Experimentally, undoped InSe (rhombohedral, R3m) has a band gap of 1.32 eV (indirect).
Q: What does r2SCAN+D3(BJ) give for the Pb(In) defect (site 1 of 2) in γ-indium monoselenide in R3m (1 out of 14)?
A: The calculated widest gap in the density of states around EF is 0.254 eV and the calculated HOMO-LUMO energy gap ΔEHL is 0.000 eV.

In the lab, undoped InF3 (R-3c) shows a band gap of 8.2 eV.
Q: What does PBEsol give for the Sn(In) defect in InF3 (indium fluoride) in R-3c (12.5% Sn doping)?
A: The calculated widest gap in the density of states around EF is 3.571 eV and the calculated HOMO-LUMO energy gap ΔEHL is 0.000 eV.

Q: What does PBE give for I substituting for Te (site 2 of 6) in CdZn5Te6 in P1 (1 in 12)?
A: The calculated widest gap in the density of states around EF is 0.916 eV and the calculated HOMO-LUMO energy gap ΔEHL is 0.000 eV.

In experiments on undoped Si3N4 (c (cubic), Fd-3m), the band gap is 4.8 eV.
Task: estimate the r2SCAN result for the C(N) defect (site 2 of 2) in β-silicon nitride (6.25% C doping).
Answer: calculated widest gap in the density of states around EF 2.524 eV and calculated HOMO-LUMO energy gap ΔEHL 1.212 eV

Task: estimate the PBE0 result for the N(O) defect (next to 1 Hf and 1 Sn) in HfSnO4 in Pmma (12.5% N doping).
Answer: calculated widest gap in the density of states around EF 3.499 eV, calculated HOMO-LUMO energy gap ΔEHL 3.499 eV, net spin magnetisation per cell 1 μ_B and largest on-site spin moment 0.598 μ_B

In experiments on MoS1.5Se0.5 (alloy, P63/mmc), the optical gap is 1.79 eV (1 layer, photoluminescence).
Task: estimate the LDA result for ordered MoS1.5Se0.5 in P3m1.
Answer: calculated widest gap in the density of states around EF 0.631 eV and calculated HOMO-LUMO energy gap ΔEHL 0.631 eV

Q: What does PBEsol give for the neutral V(O) defect (next to 2 Sc and 1 Ta) in ScTaO4 (scandium tantalate) in Cmmm (supercell size: 24 atoms)?
A: The calculated widest gap in the density of states around EF is 2.406 eV and the calculated HOMO-LUMO energy gap ΔEHL is 0.000 eV.

Task: estimate the PBE result for the Pd(Cu) defect in RbCuHfN2 in P-4m2 (1 out of 6) (remark: doubtful).
Answer: calculated widest gap in the density of states around EF 0.268 eV

Measurements on BN (phase not stated) find a band gap of 6.0 eV.
Q: What does PBEsol0 give for w-boron nitride in P63mc?
A: The calculated widest gap in the density of states around EF is 7.137 eV and the calculated HOMO-LUMO energy gap ΔEHL is 7.137 eV.

Measurements on GaAl2N3 (alloy, P63mc) find a band gap of 4.87 eV (film, optical transmittance and reflectance).
Q: What does SCAN give for GaAl2N3 in P2?
A: The calculated widest gap in the density of states around EF is 3.763 eV and the calculated HOMO-LUMO energy gap ΔEHL is 3.763 eV.

In the lab, undoped BeSe (F-43m) shows a band gap of 4.0 eV.
Task: estimate the optB86b-vdW result for the neutral Se(i) defect in B3 beryllium selenide (supercell size: 54 atoms).
Answer: calculated widest gap in the density of states around EF 1.866 eV and calculated HOMO-LUMO energy gap ΔEHL 1.866 eV

Q: What does r2SCAN give for ordered AlP0.5As0.5 in P3m1?
A: The calculated widest gap in the density of states around EF is 2.074 eV and the calculated HOMO-LUMO energy gap ΔEHL is 2.074 eV.